Calculations on a substitutional N impurity at the O site (next to 4 In) in ordered In$_{1.5}$Al$_{0.5}$O$_3$ [P$\bar{6}$m2, No. 187] (1 out of 18) with CAM-B3LYP yield a computed width of the largest electronic gap close to E$_F$ of 4.627 eV, a computed E$_{LUMO}$ − E$_{HOMO}$ of 4.627 eV, a net spin magnetic moment per cell of 1 Bohr magnetons and a highest spin moment of any atom of 0.709 Bohr magnetons. With r2SCAN+rVV10, we obtain for Ga$_3$Al$_4$As$_6$Sb [Imm2, No. 44] a computed width of the largest electronic gap close to E$_F$ of 1.139 eV and a computed E$_{LUMO}$ − E$_{HOMO}$ of 1.139 eV. With N12-SX, we obtain for a neutral Se monovacancy (site 2 of 4) in Sn$_2$PtS$_2$Se$_4$ [P3m1, No. 156] (36-atom supercell) a computed width of the largest electronic gap close to E$_F$ of 0.555 eV and a computed E$_{LUMO}$ − E$_{HOMO}$ of 0.555 eV. With DFT-HSE06, we obtain for cesium indium chloride (Cs$_2$InCl$_5$) [I4mm, No. 107] a computed width of the largest electronic gap close to E$_F$ of 4.966 eV and a computed E$_{LUMO}$ − E$_{HOMO}$ of 4.966 eV. When Pb2Ti4O9F2 (C2/m) is measured, the band gap is 3.0 eV (powder, UV-visible diffuse reflectance). With HISS, we obtain for Pb$_2$Ti$_4$O$_9$F$_2$ [C2/m, No. 12] a computed width of the largest electronic gap close to E$_F$ of 4.347 eV and a computed E$_{LUMO}$ − E$_{HOMO}$ of 4.347 eV. Calculations on a substitutional Cd impurity at the Cu site (site 1 of 2) in copper nickel tin oxide (Cu$_2$NiSnO$_4$) [P2/m, No. 10] (1 out of 8) with r2SCANh (remark: doubtful: the moment doesn't fit the electron count, so bands are partly filled on this k-mesh) yield a computed width of the largest electronic gap close to E$_F$ of 1.024 eV, a computed E$_{LUMO}$ − E$_{HOMO}$ of 0.000 eV, a net spin magnetic moment per cell of 8 Bohr magnetons and a highest spin moment of any atom of 1.716 Bohr magnetons. With r2SCAN+rVV10, we obtain for CrAsTe [P2$_1$3, No. 198] a computed width of the largest electronic gap close to E$_F$ of 0.784 eV and a computed E$_{LUMO}$ − E$_{HOMO}$ of 0.784 eV. With GW (G0W0 from r2SCAN), we obtain for diamond-cubic Ge [Fd-3m] (remark: doubtful: the k-points may have missed a band edge, or a crossing of bands) a computed width of the largest electronic gap close to E$_F$ of 1.028 eV and a computed E$_{LUMO}$ − E$_{HOMO}$ of 1.028 eV. Calculations on In$_5$AlN$_5$As [P3m1, No. 156] with M05 (remark: doubtful) yield a computed width of the largest electronic gap close to E$_F$ of 0.759 eV and a computed E$_{LUMO}$ − E$_{HOMO}$ of 0.759 eV. Calculations on a neutral Pb-on-Li antisite defect (site 2 of 2) in lithium calcium lead chloride (Li$_2$CaPbCl$_6$) [R3, No. 146] (30-atom supercell) with DD-PBE0 yield a computed width of the largest electronic gap close to E$_F$ of 2.647 eV, a computed E$_{LUMO}$ − E$_{HOMO}$ of 2.498 eV, a net spin magnetic moment per cell of 1 Bohr magnetons and a highest spin moment of any atom of 0.265 Bohr magnetons. Calculations on a substitutional Sn impurity at the Pb site (next to 3 S and 3 Se) in Pb$_5$S$_2$Se$_2$Te [Cm, No. 8] (1 out of 15) with HISS+SOC (remark: doubtful: the cells may differ in a second way, such as a distortion that only some of them made, so their differences needn't come from the stated change) yield a computed width of the largest electronic gap close to E$_F$ of 0.713 eV and a computed E$_{LUMO}$ − E$_{HOMO}$ of 0.713 eV. With DFT-r2SCAN, we obtain for Pd substituting for Rh in LiScRhSb [F-43m] (1 in 8) a computed width of the largest electronic gap close to E$_F$ of 0.915 eV and a computed E$_{LUMO}$ − E$_{HOMO}$ of 0.000 eV. In experiments on undoped ZnO (zinc blende, F-43m), the band gap is 3.27 eV. With HSE12, we obtain for a substitutional Te impurity at the O site in B3 ZnO (1 out of 16) a computed width of the largest electronic gap close to E$_F$ of 2.016 eV and a computed E$_{LUMO}$ − E$_{HOMO}$ of 2.016 eV. Measurements on undoped AgGaTe2 (I-42d) find a band gap of 1.32 eV. Calculations on a substitutional Be impurity at the Ag site in chalcopyrite AgGaTe$_2$ (1 out of 8) with DFT-r2SCAN yield a computed width of the largest electronic gap close to E$_F$ of 0.666 eV and a computed E$_{LUMO}$ − E$_{HOMO}$ of 0.000 eV. As measured, OsP4 (P21/c) has a band gap of 0.4 eV (r, CdP4 type, powder, 300 to 500 K, thermal gap, twice the resistivity activation energy, resistivity vs temperature). Calculations on α-OsP4 [P21/c] with DD-r2SCANH yield a computed width of the largest electronic gap close to E$_F$ of 1.152 eV and a computed E$_{LUMO}$ − E$_{HOMO}$ of 1.152 eV. As measured, CdS (P63mc) has a band gap of 2.45 eV (wurtzite). With DD-RSH-CAM, we obtain for wurtzite CdS a computed width of the largest electronic gap close to E$_F$ of 2.796 eV and a computed E$_{LUMO}$ − E$_{HOMO}$ of 2.796 eV.